First-principles data

## La$_{3}$InO$_{6}$ in Cmc2$_{1}$
DFT-r2SCAN results
V/N: 16.5 Å^3/atom

## Zr$_{2}$CoCuSn$_{2}$ in P3m1
DFT-r2SCAN results
V/N: 18.7 Å^3/atom

## Sc2Ni3Ge5 in Cmc21
DFT-r2SCAN results
V/N: 15.1 Å^3/atom

## V2CAs in P63/mmc
DFT-r2SCAN results
V/N: 11.8 Å^3/atom

## Al$_{31}$Ge$_{16}$AsTe$_{16}$ in P2
DFT-r2SCAN results
V/N: 26.9 Å^3/atom

## PrCuGe in P6$_{3}$/mmc
DFT-r2SCAN results
V/N: 21.2 Å^3/atom

## BaLaAuS3 in Pnma
DFT-r2SCAN results
V/N: 30.4 Å^3/atom

## BaCu$_{2}$O$_{2}$ in I4$_{1}$/amd
DFT-r2SCAN results
V/N: 16.5 Å^3/atom
measured: volume = 16.48 Å³/atom (diffraction)

## Ti2AlGe3 in Amm2
r2SCAN+rVV10 results
V/N: 15.7 Å^3/atom

## CsBSe$_{3}$ in P2$_{1}$/c
r2SCAN+rVV10 results
V/N: 28.2 Å^3/atom
measured: volume = 28.56 Å³/atom (diffraction)

## ordered Ta$_{0.2}$Nb$_{0.8}$C in Immm
DFT-r2SCAN results
V/N: 11.2 Å^3/atom

## Mg26SiSe27 in Fm-3m
DFT-r2SCAN results
V/N: 20.5 Å^3/atom

## Y7WSi8O28 in P1
r2SCAN0 results
V/N: 12.5 Å^3/atom

## Ag4Sn in I4/m
DFT-r2SCAN results
V/N: 18.5 Å^3/atom

## Pd5AuIn3 in P63/mcm
DFT-r2SCAN results
V/N: 17.0 Å^3/atom

## YAgTe2 in P-421m
r2SCAN+rVV10 results
V/N: 29.4 Å^3/atom

## delta-strontium metasilicate
HSEsol results
V/N: 13.9 Å^3/atom
measured: SrSiO3 (C2/c): volume = 14.92 Å³/atom (293 K, diffraction)

## SrSn$_{3}$O$_{2}$F$_{10}$ in C2/m
r2SCAN+rVV10 results
V/N: 14.1 Å^3/atom

## gamma′-trinickel aluminide
DFT-r2SCAN results
V/N: 10.9 Å^3/atom

## TiIrZn$_{2}$ in I4/mmm
DFT-r2SCAN results
V/N: 14.0 Å^3/atom

## ZrCu$_{2}$Cd in Fm-3m
DFT-r2SCAN results
V/N: 16.0 Å^3/atom

## KNb$_{6}$S$_{8}$ in P-3
DFT-r2SCAN results
V/N: 18.4 Å^3/atom

## Zr$_{2}$MoIn in Fm-3m
DFT-r2SCAN results
V/N: 20.3 Å^3/atom

## ErTiO$_{3}$Cl in C2/m
DFT-r2SCAN results
V/N: 14.6 Å^3/atom

## Cu3Au-type MgPt$_{3}$
DFT-r2SCAN results
V/N: 15.1 Å^3/atom
measured: MgPt3 (P4/mmm): volume = 14.00 Å³/atom (diffraction)

## alpha-La$_{2}$W$_{2}$O$_{9}$
r2SCAN+rVV10 results
V/N: 13.3 Å^3/atom
measured: volume = 13.37 Å³/atom (293 K, diffraction)

## TaSn in P213
DFT-r2SCAN results
V/N: 19.9 Å^3/atom

## Ba8PtO2 in C2/m
DFT-r2SCAN results
V/N: 50.6 Å^3/atom

## RbBa$_{2}$Bi$_{3}$O$_{9}$ in P-3m1
DFT-r2SCAN results
V/N: 16.1 Å^3/atom

## Pb$_{2}$La$_{4}$I$_{3}$ in P-3m1
optB86b-vdW results
V/N: 37.8 Å^3/atom

## Zr$_{5}$GeSb$_{3}$ in P6$_{3}$/mcm
DFT-r2SCAN results
V/N: 21.2 Å^3/atom

## SrIr in R-3m
r2SCAN+rVV10 results
V/N: 32.9 Å^3/atom